Simulation summary

With r²SCAN+rVV10, we obtain for Ba2Bi intermetallic (I4/mmm) a mass per unit volume of 6.02 g cm⁻³, an energy above the convex hull of competing phases of 21 meV/atom, an E_coh of 3.33 eV atom⁻¹ and an electronic density of states at the Fermi level N(E_F) of 0.41 per eV per atom. Calculations on La2IrO6 (lanthanum iridium oxide) (P212121) with r²SCAN yield a weighted surface energy of the Wulff shape of 0.918 J m-2, a flatness of the equilibrium crystal habit of 1.04, an elongation of the Wulff polyhedron of 1, a Wadell sphericity of the Wulff polyhedron of 0.95 and a formation energy of a 5-nanometer particle of -2.353 eV atom⁻¹. Calculations on Ba3Hf2O7 (barium hafnium oxide) (I4/mmm) with r²SCAN+rVV10 yield a volume of 15.7 Å³/atom. With r²SCAN+rVV10, we obtain for Pb3Tb14Se24 (lead terbium selenide) (C2) a bulk modulus K of 66 GPa. With r²SCAN+rVV10, we obtain for Sc3Te (scandium telluride) (Cmcm) (remark: the magnetic order is undecided) a site magnetic moment (max.) of 0.20 Bohr magnetons, a μ_0M of 0.12 T, a magnitude of the spin polarisation of the Fermi-level density of states of 12 % and a magnetic energy difference ΔE = E_other − E_FM (lowest-energy other order) of 1 meV per magnetic atom. Calculations on Ta4MoFe intermetallic (P4/mmm) with r²SCAN yield a G-modulus of 85 GPa and an elastic modulus of 225 GPa. With r²SCAN+rVV10, we obtain for Rb2CuTaS4 (rubidium copper tantalum sulfide) (Fddd) an elongation of the Wulff polyhedron of 2.53, a flatness of the equilibrium crystal habit of 1.214, a relative area of the most exposed facet family in the Wulff construction of 44 %, a weighted surface energy of the Wulff shape of 0.29 J m-2, a formation energy of a 5-nanometer particle of -1.196 eV atom⁻¹ and a Wadell sphericity of the Wulff polyhedron of 0.81. With r²SCAN, we obtain for Ba2GeP2 (P21/c) a theoretical E_g^dir of 0.91 eV. Calculations on wurtzite beryllium oxide (P63mc) with HSE yield a theoretical energy gap of 9.62 eV. Measurements on it find a band gap of 10.6 eV (wurtzite). Calculations on CeHf3O8 (P-1) with r²SCAN yield a position of the hole polaron level relative to the valence band edge of 1.61 eV, a hole self-trapping energy of 0.45 eV and a depth of the self-trapped hole level on O of 1.61 eV. With r²SCAN, we obtain for Li2FeGaO4 (lithium iron gallium oxide) (P2/m) an enthalpy of formation of -2.02 eV atom⁻¹. Calculations on ScZn2Ge2 (scandium zinc germanide) (Cmcm) with r²SCAN yield a minimum anti-site pair energy of 1.09 eV. Calculations on the (001) facet of HfTaTe (hafnium tantalum telluride) (P4/nmm) (slab: large) with r²SCAN yield a hydrogen adsorption energy calculated with the r²SCAN functional of 0.585 eV. With r²SCAN, we obtain for spinel mercury chromite (remark: the magnetic order is undecided) a total magnetic moment per atom of 0.86 Bohr magnetons per atom. Calculations on LaTmCu2W4O16 (P1) with HSE (remark: 4f levels left out) yield a theoretical E_g^dir of 2.77 eV and a theoretical band gap with SOC of 2.67 eV. With r²SCAN, we obtain for Th5SiSe5 (C2/m) a bulk modulus K of 75 GPa. Calculations on the (10-10) surface of wurtzite GaN (P63mc) (atoms: as cut) with band alignment in G0W0 (on r²SCAN's bands) yield an E_vac − E_VBM at the G0W0 level of 6.86 eV and an electron affinity χ at the G_0W_0 level of 3.31 eV. As measured, it has an electron affinity of 4.06 eV ((10-10) face, scanning tunnelling spectroscopy in vacuum). As measured, GaN (P63mc) has an ionisation energy of 7.5 eV (p-type; sum of electron affinity and band gap). With r²SCAN, we obtain for Cr as a dilute alloying solute in hR24-tungsten triboride an enthalpy of solution of Cr substituting for W of -0.50 eV, a solution energy of Cr on the W site at saturation of 0.71 eV and a ΔV per Cr-for-W substitution of -2.8 Å3. With r²SCAN+rVV10, we obtain for Sn5S6 (tin sulfide) (C2/m) an enthalpy of formation of -0.43 eV atom⁻¹. With r²SCAN, we obtain for Cu16MnFe8Si7Se32 (C2) (remark: the magnetic order is undecided) a site magnetic moment (max.) of 3.96 Bohr magnetons, a μ_0M of 0.00 T, a magnitude of the spin polarisation of the Fermi-level density of states of 0.00 % and a magnetic energy difference ΔE = E_other − E_FM (lowest-energy other order) of -26 meV per magnetic atom. With r²SCAN, we obtain for hexagonal epsilon-niobium nitride a mass per unit volume of 8.17 g cm⁻³, an energy above the convex hull of competing phases of 246 meV/atom, an E_coh of 6.70 eV atom⁻¹ and an electronic density of states at the Fermi level N(E_F) of 0.65 per eV per atom. When NbN (cubic, Fm-3m) is measured, the density is 8.47 g/cm³ (298 K). When NbN (phase not stated) is measured, the cohesive energy is 347 kcal/mol. Calculations on Ta4Nb3V intermetallic (P4/mmm) with r²SCAN yield a total magnetic moment per atom of 0.00 Bohr magnetons per atom. Calculations on the (011) LiTeBr4 surface (P-1) with r²SCAN+rVV10 yield a surface energy of 0.11 J m-2. With an optimally tuned hybrid (PBE-based, with a spin-orbit correction), we obtain for RbYO2 (rubidium yttrium oxide) (R-3m) an offset of the lowest direct gap above the band gap, calculated with the optimally tuned hybrid of 0.19 eV.